chalcopyrite MgSiAs<sub>2</sub> (space group I-42d), -1.5% isotropic strain within the (100) plane by LDA => volume 22.8 Å³/atom
Cs2RhCl5 (space group P4/mmm) by SevenNet-0 (machine-learned potential) (remark: without LO-TO splitting) => highest zone-center phonon 282 cm-1
Sr<sub>2</sub>Ca<sub>2</sub>AsBiO (space group I4mm), +3% isotropic strain within the (110) plane by PBE0-1/3 => computed smallest direct gap 2.830 eV, median energy of the optical transitions 5.625 eV
Hf4MoCN4 (space group I4mm) by MACE-MPA-0 (machine-learned potential) => formation energy -1.41 eV/atom
Na3CrO4 (space group I-42m) by HSE06 => largest spin moment on one atom 0.960 μB
Sc8Ru2ZnCu (space group I4/mmm) by PBEsol => formation energy -0.29 eV/atom
Ti-Nb-Co compound TiNbCo<sub>6</sub> (space group Fm-3m) by PBEsol => bulk modulus 251 GPa
Pu-Ru compound PuRu (space group Pm-3m), +0.8% axial strain in the [110] direction by PET-OMat-S (machine-learned potential) => lowest optical phonon at the zone centre (negative if imaginary) 115.4 cm⁻¹
AgHBr<sub>2</sub> (space group I4/mcm) by WC (remark: doubtful) => hole mass (harmonic mean over directions) 1.341 m_e
Zn4InAlO7 (space group P63/mmc), -1.6% uniaxial strain along [1-100] by PBEsol => energy relative to the unstrained cell 1.543 meV/atom, uniaxial stress, positive in tension -2.228 GPa
La4Ir3Cu (space group Pmm2) by r2SCAN => volume 24.2 Å³/atom
TiPt<sub>3</sub>S<sub>3</sub>Te<sub>4</sub>Se (space group Cm), under biaxial strain of +2.4% in the (100) plane, other dimensions fixed by LDA => density of states within about 0.4 eV of the Fermi level 0.332 states/eV per atom
Na2ZnBr4 (space group Cmmm), -1% biaxial strain in the (001) plane by PET-MAD-S 1.6 (machine-learned potential) => volume 27.7 Å³/atom [experiment: unstrained Na2ZnBr4 (Pnma): volume 29.81 Å³/atom (diffraction)]
Ba-La-Ir compound BaLa<sub>2</sub>Ir (space group R-3m) by PBEsol (remark: doubtful) => mean Fermi velocity 2.967 10⁵ m/s
Zr-Ta-Nb compound ZrTaNb<sub>6</sub> (space group Amm2), shear strain of +3.6% between the [001] and [010] directions by PBEsol => density of states within about 0.2 eV of the Fermi level 1.536 states/eV per atom, energy relative to the unstrained cell 0.818 meV/atom, shear stress 0.507 GPa
Pb7S5Se2 (space group C2/m) by PBEsol => formation energy -0.55 eV/atom
Zr-Cd compound Zr<sub>4</sub>Cd (space group C2/m) by PET-OMat-S (machine-learned potential) (remark: without LO-TO splitting) => highest zone-center phonon 172 cm-1
Rh-Co compound RhCo<sub>3</sub> (space group P-6m2), -1% axial strain in the [0001] direction by PBEsol => density of states within about 0.2 eV of the Fermi level 1.140 states/eV per atom, mean Fermi velocity 2.836 10⁵ m/s, spin polarisation near the Fermi level -18.58 %, largest spin moment on one atom 1.710 μB, energy relative to the unstrained cell 1.445 meV/atom, uniaxial stress, positive in tension -3.855 GPa
C<sub>12</sub>H<sub>4</sub>Br<sub>4</sub>O<sub>2</sub> (space group P2<sub>1</sub>/c), under an applied pressure of 6 GPa by r2SCAN+D3(BJ) => lattice constant a 4.278 Å, lattice constant b 10.32 Å, lattice constant c 12.07 Å, density 3.223 g/cm³, mean distance to the nearest neighbour 1.326 Å, shortest distance from C to its first shell of neighbours 1.077 Å
Hf<sub>4</sub>SnS<sub>10</sub> (hafnium tin sulfide) (space group C2/m) by BEEF-vdW => computed smallest direct gap 1.256 eV
Mn-Co-Al-Ga compound MnCo<sub>2</sub>Al<sub>2</sub>Ga<sub>2</sub> (space group F222) by LDA => magnetic moment 0.19 μB/atom
Mn-Ir-Al compound MnIr<sub>3</sub>Al<sub>2</sub> (space group P-3m1), under an applied pressure of 20 GPa by PBEsol+SOC => magnetic moment 0.66 μB/atom
Sc-Hf-Zr-Zn compound Sc<sub>2</sub>HfZr<sub>3</sub>Zn<sub>6</sub> (space group I4mm), +1% isotropic strain within the (001) plane by r2SCAN => lattice constant a 4.714 Å, lattice constant c 19.80 Å, density 7.052 g/cm³, mean distance to the nearest neighbour 2.862 Å, shortest distance from Zr to its first shell of neighbours 2.862 Å, longest distance from Zr to its first shell of neighbours 2.908 Å
Nb-Ni-Al compound Nb<sub>2</sub>NiAl<sub>3</sub> (space group P6<sub>3</sub>/mmc), +2.4% isotropic strain within the (10-10) plane by r2SCAN => lattice constant c 7.974 Å, density 5.896 g/cm³, mean distance to the nearest neighbour 2.617 Å, shortest distance from Ni to its first shell of neighbours 2.475 Å, longest distance from Ni to its first shell of neighbours 2.499 Å, strain normal to the (10-10) plane -1.215 %